Simulation summary

PW91 run on rutile-type SiO2, (001) facet, film 8.1 angstroms in thickness finished: ionisation energy = 6.9 eV; vs lab value: SiO2 (amorphous): ionisation energy = 9.4 eV
PBE0@PBE run on trigonal CaMg2Bi2 (P-3m1, no. 164), (0001) facet, film 22.8 angstroms in thickness finished: ionisation energy = 4.4 eV
PBE run on monoclinic KHS (P21/m, no. 11), (010) facet, film 9.7 angstroms in thickness finished: ionisation energy = 4.9 eV
LDA run on monoclinic Hf2TiSnS8 (P2/m, no. 10), 2D sheet, 2L finished: ionisation energy = 6.5 eV
PBE0@PBE run on BCT-ZnO, (100) facet, film 8.3 angstroms in thickness finished: ionisation energy = 7.5 eV; vs lab value: ZnO (P63mc): ionisation energy = 7.47 eV (valence band maximum relative to vacuum)
PBEsol run on NaNO2 (Imm2), (110) surface, 5.9 Å film finished: ionisation energy = 5.7 eV
SCAN run on tetragonal YPaO4 (I41/amd, no. 141), (110) facet, film 7.5 angstroms in thickness finished: ionisation energy = 5.2 eV
optB86b-vdW run on monoclinic ordered Sn0.5Ge0.5Se2 (C2/m, no. 12), 2D sheet, 2L finished: ionisation energy = 5.9 eV
PBEsol run on high-temperature clinoenstatite (MgSiO3) (C2/c), (001) surface, 4.9 Å film finished: ionisation energy = 5.8 eV
PBEsol run on monoclinic ZnSnO3 (C2/m, no. 12), (001) facet, film 5.9 angstroms in thickness finished: ionisation energy = 7.6 eV
PBE+rVV10L run on β-GaS, 2D sheet, 1-layer slab finished: ionisation energy = 6.3 eV; vs lab value: GaS (P63/mmc): ionisation energy = 6.5 eV (ultraviolet photoemission in ultrahigh vacuum)
PBEsol run on tetragonal NaAlSi (P4/nmm, no. 129), (100) facet, film 8.2 angstroms in thickness finished: ionisation energy = 3.3 eV
PBE+D3(BJ) run on HfSSe (C2/m), sheet, 2 layers finished: ionisation energy = 5.8 eV
PBEsol run on tetragonal NaZnP (P4/nmm, no. 129), (100) facet, film 8.0 angstroms in thickness finished: ionisation energy = 3.6 eV
r2SCAN run on rhombohedral Li4CdP2 (R-3m, no. 166), (11-20) facet, film 8.7 angstroms in thickness finished: ionisation energy = 4.4 eV
PBE run on CdSb2 (Pna21), (100) surface, 5.7 Å film finished: ionisation energy = 4.6 eV
PBE run on In2Hf2O7 (C2/m), (010) surface, 9.0 Å film finished: ionisation energy = 7.1 eV
PBE+D3(BJ) run on CdHgZnTe3 (P3m1), (11-20) surface, 6.7 Å film finished: ionisation energy = 5.1 eV
r2SCAN run on orthorhombic Au2O3 (Fdd2, no. 43), (010) facet, film 6.4 angstroms in thickness finished: ionisation energy = 6.7 eV
HSE06@PBE run on Ge2PBr, sheet finished: ionisation energy = 5.5 eV
LDA run on ZrS2 (P-3m1), sheet, 5 layers finished: ionisation energy = 6.3 eV; vs lab value: ZrS2 (P-3m1): ionisation energy = 6.9 eV (single crystal, (001) face, photoemission threshold)
PBE run on chalcopyrite CuGaS2 (I-42d, no. 122), (110) facet, film 7.6 angstroms in thickness finished: ionisation energy = 5.4 eV
PBE run on rhombohedral InGaAsSb (R3m, no. 160), (11-20) facet, film 8.5 angstroms in thickness finished: ionisation energy = 4.7 eV
HSE06@PBE run on rhombohedral SrPbF4 (R-3m, no. 166), (11-20) facet, film 6.3 angstroms in thickness finished: ionisation energy = 7.1 eV